Simulation summary

MACE-MPA-0 (machine-learned potential) run on O7Ru2Sr3 (I4/mmm) finished: volume = 13.5 Å³ per atom [measured: volume = 12.96 Å³/atom (diffraction)]
MACE-MPA-0 (machine-learned potential) run on GaN3Sc2 (Immm), lattice fixed to that of Sc2InN3 finished: lowest optical phonon at the zone centre (negative if imaginary) = -91.93 cm⁻¹
DFT (LDA) run on In2PSb (P-4m2) finished: energy of formation = -0.12 eV per atom
DFT-r2SCAN run on K3O8Ta (I-42m), +1.5% biaxial strain parallel to (001) (remark: without LO-TO splitting) finished: top optical phonon = 901 cm⁻¹ [measured: unstrained K3O8Ta (I-42m): highest zone-centre phonon = 833 cm⁻¹ (powder, room-temperature Raman)]
PET-MAD-S 1.6 (machine-learned potential) run on In2N5Sc2Y (R3m), -1.5% biaxial strain parallel to (0001) finished: energy relative to the unstrained cell = 7.438 meV/atom, mean in-plane stress, positive in tension = -6.581 GPa
PBE0@PBE run on Li2NbO6Ta (R3), +1.2% biaxial strain parallel to (0001) finished: calculated smallest direct gap = 6.734 eV
PET-OMAD-S (machine-learned potential) run on Cd2SeTe (R-3m) finished: lowest optical phonon at the zone centre (negative if imaginary) = 33.48 cm⁻¹
DFT-PBE run on Ag2Au9CuIn3 (P3m1) finished: energy of formation = -0.03 eV per atom
DFT-PBE run on Zn2SeTe (P-4m2) finished: volume = 26.4 Å³ per atom
vdW-DF-C09 run on BiNbO4 (P-4m2) (remark: doubtful) finished: mean electron mass = 0.66 electron masses
optB88-vdW run on Fe3PdPtNi (P4mm) (remark: not the ground state) finished: net moment = 1.66 μB per atom
DFT-PBEsol run on As4In5P (R3m), +1.12% shear, axes [11-20] and [1-100] finished: energy relative to the unstrained cell = 0.301 meV/atom, shear stress = 0.328 GPa
SevenNet-0 (machine-learned potential) run on epsilon-NTa (P-62m) finished: volume = 11.5 Å³ per atom [measured: volume = 11.34 Å³/atom (diffraction)]
revPBE run on Ge3SSeTe (P3m1) finished: calculated smallest direct gap = 0.620 eV
DFT-PBEsol run on MoPtSi (I4mm) finished: volume = 14.1 Å³ per atom
DFT-PBEsol run on Cd3S3Se2Zn2 (R3m), -4.5% strain along [1-100], no Poisson relaxation finished: mean distance to the nearest neighbour = 2.389 Å, shortest distance from Se to its first shell of neighbours = 2.417 Å, longest distance from Se to its first shell of neighbours = 2.592 Å